Computed values

crystal & symmetry & system & functional & remark & result & measured \\
\hline
tetragonal MgO2Zn & I4_1/amd & on the lattice of CdZnO2 & DFT-r2SCAN & - & computed direct band gap 2.417 eV & MgO2Zn (alloy, P63mc): band gap 4.5 eV (film) \\
C6Cl4Se6Ru2 & C2/m & at 2 GPa & DFT-HSE06 & - & computed direct band gap 2.107 eV; hole effective mass mh* harmonically averaged over directions 1.226 mₑ & - \\
monoclinic O8P2SnSr & C2/m & - & DFT-r2SCAN & - & computed direct band gap 4.790 eV & - \\
monoclinic F3Xe & P2_1/c & - & HISS+SOC & - & computed direct band gap 5.020 eV & - \\
monoclinic Fe2S2SeTe & Pm & at 12 GPa & HSE12s & doubtful & computed direct band gap 0.510 eV & - \\
Sr5BiPO2 & Cm & on the lattice of Ba5BiPO2 & DFT-HSE06 & - & computed direct band gap 1.362 eV; median energy of optical excitations 3.548 eV & - \\
HfSn2PtS8 & P2/m & - & M08-SO & - & computed direct band gap 3.772 eV & - \\
cubic CsN4RbV2 & F-43m & - & LAK & - & computed direct band gap 0.981 eV & - \\
trigonal PtS3Se3Sn2 & P3m1 & -1% uniaxial strain along [1-100] & TPSSh & - & computed direct band gap 1.810 eV & - \\
R-niobium pentoxide & - & - & TASK & - & computed direct band gap 3.942 eV & Nb2O5 (orthorhombic, Pbam): band gap 3.5 eV \\
tetragonal Al2Te3 (aluminum telluride) & I4_1md & - & DFT-HSE06 & - & computed direct band gap 2.680 eV; VRH shear modulus G 12.35 GPa; polycrystalline Young's modulus (Hill) 30.72 GPa; C11 52.17 GPa; C12 10.57 GPa; C13 7.20 GPa & Al2Te3 (wurtzite, P63mc): optical gap 2.2 eV (300 K) \\
trigonal AgAuCl6 & P312 & - & DFT-r2SCAN & - & computed direct band gap 0.330 eV & - \\